Calculated properties

We ran rev-vdW-DF2 on trigonal TiMo₃Se₃Te₅ (P3m1, No. 156) (+3% biaxial strain parallel to (0001)) and found that its lattice parameter a is 3.592 angstrom, its cell length c is 26.64 angstrom, its mass density is 6.753 g/cm^3, its average nearest-neighbor distance ⟨dNN⟩ is 2.669 angstrom, its smallest first-neighbour distance of molybdenum is 2.592 angstrom and its longest Mo–X distance (X = first-shell neighbor) is 2.760 angstrom.

We ran r²SCAN on HTT La₂CuO₄ (ε_[001] = -1%, uniaxial) and found that its lattice parameter a is 3.794 angstrom, its cell length c is 13.04 angstrom, its mass density is 7.173 g/cm^3, its average nearest-neighbor distance ⟨dNN⟩ is 2.131 angstrom, its smallest first-neighbour distance of lanthanum is 2.306 angstrom and its longest La–X distance (X = first-shell neighbor) is 2.306 angstrom. In experiments on unstrained La2CuO4 (Cmce), the density is 7.03 g/cm³ (single crystal, annealed in N2). In experiments on unstrained La2CuO4 (tetragonal, I4/mmm), a = 3.81, c = 13.18 Å.

We ran PBEsol on tetragonal HfNbNi₂ (P4/mmm, No. 123) and found that its lattice parameter a is 3.054 angstrom, its cell length c is 6.298 angstrom, its mass density is 10.99 g/cm^3, its average nearest-neighbor distance ⟨dNN⟩ is 2.662 angstrom and its smallest first-neighbour distance of nickel is 2.651 angstrom.

We ran PBE on tetragonal LuTaO₄ (P4̄m2, No. 115) and found that its lattice parameter a is 3.564 angstrom, its cell length c is 5.327 angstrom, its mass density is 10.30 g/cm^3 and its average nearest-neighbor distance ⟨dNN⟩ is 2.077 angstrom. Experimentally, LuTaO4 (phase not stated) has a density of 9.75 g/cm³.

We ran PBE+U on monoclinic Ba₂CoSO₆ (C2, No. 5) and found that its lattice parameter a is 9.768 angstrom, its cell parameter along the b axis is 5.691 angstrom, its cell length c is 9.790 angstrom and its conventional-cell β is 109.6 degrees.

When BaSrZrTiO6 (Pmmm) (-2.4% uniaxial strain along [010]) is calculated with PBE, the lattice parameter a is 4.137 angstrom, the cell parameter along the b axis is 5.632 angstrom, the cell length c is 5.816 angstrom, the mass density is 5.637 g/cm^3, the average nearest-neighbor distance ⟨dNN⟩ is 2.164 angstrom and the smallest first-neighbour distance of strontium is 2.816 angstrom.

When hexagonal Au₂AlSn (P6̄m2, No. 187) (ε_[0001] = -0.75%, uniaxial) is calculated with PBEsol, the lattice parameter a is 4.109 angstrom, the cell length c is 5.530 angstrom, the mass density is 11.08 g/cm^3, the average nearest-neighbor distance ⟨dNN⟩ is 2.702 angstrom, the smallest first-neighbour distance of tin is 2.774 angstrom and the longest Sn–X distance (X = first-shell neighbor) is 2.774 angstrom.

We ran PBE on cubic Ca₃Ni₄Ge₄ (I4̄3m, No. 217) and found that its lattice parameter a is 7.346 angstrom.

When hexagonal Gd₃Co₂B₆ (P6₃/m, No. 176) is calculated with PBE+U, the lattice parameter a is 8.419 angstrom and the cell length c is 5.089 angstrom.

We ran PBEsol on trigonal GaAl₂PAs₂ (P3m1, No. 156) (pressurized to 0.5 GPa) and found that its lattice parameter a is 3.955 angstrom, its cell length c is 9.677 angstrom, its mass density is 3.857 g/cm^3, its average nearest-neighbor distance ⟨dNN⟩ is 2.406 angstrom, its smallest first-neighbour distance of gallium is 2.433 angstrom and its longest Ga–X distance (X = first-shell neighbor) is 2.442 angstrom.

When orthorhombic LiPd₂CrO₄ (Pmmn, No. 59) is calculated with PBE+U, the lattice parameter a is 6.630 angstrom, the cell parameter along the b axis is 7.223 angstrom and the cell length c is 4.262 angstrom.

We ran PBE on α-NiS (P63/mmc) (+0.75% uniaxial strain along [1-100]) and found that its lattice parameter a is 3.464 angstrom, its cell length c is 5.186 angstrom, its mass density is 5.627 g/cm^3, its average nearest-neighbor distance ⟨dNN⟩ is 2.372 angstrom, its smallest first-neighbour distance of nickel is 2.372 angstrom and its longest Ni–X distance (X = first-shell neighbor) is 2.593 angstrom. In experiments on unstrained NiS (NiAs type, P63/mmc), a = 3.439, c = 5.348 Å and the density is 5.5 g/cm³.

We ran PBE on monoclinic Ni₂GeSi (Pm, No. 6) and found that its lattice parameter a is 5.785 angstrom, its cell parameter along the b axis is 3.219 angstrom, its cell length c is 8.113 angstrom, its mass density is 7.196 g/cm^3, its average nearest-neighbor distance ⟨dNN⟩ is 2.367 angstrom and its conventional-cell β is 92.18 degrees.

We ran r²SCAN on hexagonal Sc₂AlP₃ (P6̄m2, No. 187) (pressurized to 10 GPa) and found that its lattice parameter a is 3.571 angstrom, its cell length c is 9.148 angstrom, its mass density is 3.448 g/cm^3, its average nearest-neighbor distance ⟨dNN⟩ is 2.550 angstrom, its smallest first-neighbour distance of aluminum is 2.510 angstrom and its longest Al–X distance (X = first-shell neighbor) is 2.510 angstrom.

When Sn2GeSiO8 (Cmmm) (-1% uniaxial strain along [010]) is calculated with PBEsol, the lattice parameter a is 6.356 angstrom, the cell parameter along the b axis is 6.426 angstrom, the cell length c is 6.038 angstrom, the mass density is 6.277 g/cm^3, the average nearest-neighbor distance ⟨dNN⟩ is 1.862 angstrom and the smallest first-neighbour distance of silicon is 1.783 angstrom.

We ran PBEsol on W2Si3C5 (P3m1) and found that its lattice parameter a is 3.085 angstrom, its cell length c is 13.72 angstrom, its mass density is 7.522 g/cm^3 and its average nearest-neighbor distance ⟨dNN⟩ is 1.919 angstrom.

We ran PBEsol on GeSi4 (R3m) (-2.25% uniaxial strain along [11-20]) and found that its lattice parameter a is 3.869 angstrom, its cell length c is 47.57 angstrom, its mass density is 3.033 g/cm^3, its average nearest-neighbor distance ⟨dNN⟩ is 2.351 angstrom, its smallest first-neighbour distance of silicon is 2.345 angstrom and its longest Si–X distance (X = first-shell neighbor) is 2.399 angstrom.

We ran rev-vdW-DF2 on Sn2Ge2SSe3 (Pm) and found that its lattice parameter a is 4.423 angstrom, its cell parameter along the b axis is 3.986 angstrom, its cell length c is 11.21 angstrom, its mass density is 5.478 g/cm^3, its average nearest-neighbor distance ⟨dNN⟩ is 2.641 angstrom and its conventional-cell β is 90.26 degrees.

We ran r²SCAN on trigonal In₆Sb₅N (P31m, No. 157) (-2.4% biaxial strain parallel to (0001)) and found that its lattice parameter a is 7.491 angstrom, its cell length c is 7.364 angstrom, its mass density is 6.087 g/cm^3, its average nearest-neighbor distance ⟨dNN⟩ is 2.527 angstrom, its smallest first-neighbour distance of nitrogen is 2.183 angstrom and its longest N–X distance (X = first-shell neighbor) is 2.202 angstrom.

When tetragonal Sc₃In₂N₅ (I4/mmm, No. 139) is calculated with PBEsol, the lattice parameter a is 3.209 angstrom, the cell length c is 22.89 angstrom, the mass density is 6.120 g/cm^3 and the average nearest-neighbor distance ⟨dNN⟩ is 2.238 angstrom.

We ran r²SCAN on Sn3GeO8 (Immm) (+1.5% biaxial strain in the (100) plane) and found that its lattice parameter a is 6.195 angstrom, its cell parameter along the b axis is 6.719 angstrom, its cell length c is 6.732 angstrom, its mass density is 6.598 g/cm^3, its average nearest-neighbor distance ⟨dNN⟩ is 1.978 angstrom and its smallest first-neighbour distance of germanium is 1.912 angstrom.

We ran PBEsol on orthorhombic WTiO₄ (Cmmm, No. 65) (ε_[001] = +0.5%, uniaxial) and found that its lattice parameter a is 6.621 angstrom, its cell parameter along the b axis is 6.848 angstrom, its cell length c is 2.855 angstrom, its mass density is 7.587 g/cm^3, its average nearest-neighbor distance ⟨dNN⟩ is 1.971 angstrom and its smallest first-neighbour distance of titanium is 1.967 angstrom.

We ran r²SCAN on monoclinic TiMo₃N₄ (P2/m, No. 10) (-0.8% biaxial strain parallel to (100)) and found that its lattice parameter a is 4.962 angstrom, its cell parameter along the b axis is 2.836 angstrom, its cell length c is 5.577 angstrom, its mass density is 8.289 g/cm^3, its average nearest-neighbor distance ⟨dNN⟩ is 2.142 angstrom and its smallest first-neighbour distance of nitrogen is 2.124 angstrom.

When monoclinic ScInO₂Se (P2/m, No. 10) is calculated with PBEsol, the lattice parameter a is 4.245 angstrom, the cell parameter along the b axis is 3.389 angstrom, the cell length c is 6.152 angstrom, the mass density is 5.392 g/cm^3, the average nearest-neighbor distance ⟨dNN⟩ is 2.169 angstrom and the conventional-cell β is 109.6 degrees.

We ran PBE+U on KFe3F10 (Pma2) and found that its lattice parameter a is 7.692 angstrom, its cell parameter along the b axis is 6.511 angstrom and its cell length c is 7.388 angstrom.

When Li2O (Fm-3m) (at 3 GPa) is calculated with r²SCAN, the lattice parameter a is 4.526 angstrom, the mass density is 2.140 g/cm^3, the average nearest-neighbor distance ⟨dNN⟩ is 1.960 angstrom, the smallest first-neighbour distance of lithium is 1.960 angstrom, the longest Li–X distance (X = first-shell neighbor) is 1.960 angstrom and the ΔV/V0 is -3.001 %. As measured, Li2O (Fm-3m) at ambient pressure has a density of 2.013 g/cm³ (given as specific gravity). As measured, Li2O (antifluorite, Fm-3m) at ambient pressure has a = 4.628 Å.

We ran PBEsol on PdPtTe2 (P-3m1) and found that its lattice parameter a is 4.175 angstrom, its cell length c is 5.602 angstrom, its mass density is 10.93 g/cm^3, its average nearest-neighbor distance ⟨dNN⟩ is 2.777 angstrom, its smallest first-neighbour distance of platinum is 2.768 angstrom and its longest Pt–X distance (X = first-shell neighbor) is 2.801 angstrom.

When hexagonal WSiC₂ (P6₃mc, No. 186) is calculated with r²SCAN, the lattice parameter a is 3.098 angstrom, the cell length c is 11.22 angstrom, the mass density is 8.404 g/cm^3 and the average nearest-neighbor distance ⟨dNN⟩ is 1.935 angstrom.

We ran r²SCAN on triclinic CdSnSiGeO₇ (P1, No. 1) (ε_[010] = -1.2%, uniaxial) and found that its lattice parameter a is 4.779 angstrom, its cell parameter along the b axis is 5.421 angstrom, its cell length c is 5.538 angstrom, its mass density is 5.381 g/cm^3, its average nearest-neighbor distance ⟨dNN⟩ is 1.755 angstrom and its smallest first-neighbour distance of oxygen is 1.609 angstrom.

When trigonal HgZn₃S₄ (P3m1, No. 156) (+1.5% biaxial strain parallel to (0001)) is calculated with PBE, the lattice parameter a is 3.988 angstrom, the cell length c is 12.89 angstrom, the mass density is 4.910 g/cm^3, the average nearest-neighbor distance ⟨dNN⟩ is 2.388 angstrom, the smallest first-neighbour distance of sulfur is 2.352 angstrom and the longest S–X distance (X = first-shell neighbor) is 2.557 angstrom.

We ran PBEsol on orthorhombic In₂NP (Pmc2₁, No. 26) (ε_[100] = -2%, uniaxial) and found that its lattice parameter a is 3.753 angstrom, its cell parameter along the b axis is 6.700 angstrom, its cell length c is 6.287 angstrom, its mass density is 5.769 g/cm^3, its average nearest-neighbor distance ⟨dNN⟩ is 2.261 angstrom and its smallest first-neighbour distance of indium is 2.173 angstrom.

We ran PBEsol on NdBO3 (Pnma) (at 3 GPa) and found that its lattice parameter a is 5.562 angstrom, its cell parameter along the b axis is 4.997 angstrom, its cell length c is 7.985 angstrom, its mass density is 6.076 g/cm^3, its average nearest-neighbor distance ⟨dNN⟩ is 1.566 angstrom and its average Nd-site bond length (9 nearest neighbors) is 2.498 angstrom. In experiments on NdBO3 (Pnma), a = 5.735, b = 5.056, c = 8.092 Å (diffraction, on the paper's own axes).